Simulation summary

Within LDA, the (0001) surface of hcp Ru (space group P63/mmc) (12.9 Å film) is found to have an electron work function of 5.1 eV. Experiment gives it a work function of 5.4 eV ((0001) face).
Within PBEsol, a (010) slab of Ag3CuSn2 (space group Immm) (4.2 Å thick) is found to have an electron work function of 4.2 eV.
A free-standing 2D crystal of Hf3S2Se2Te2 (space group C2/m) (2 ML) was studied in rev-vdW-DF2, where its electron work function equals 5.1 eV.
A free-standing 2D crystal of SnSeTe (space group P3m1) (4 ML) was studied in PBE+D3(BJ) (remark: doubtful), where its electron work function equals 5.0 eV.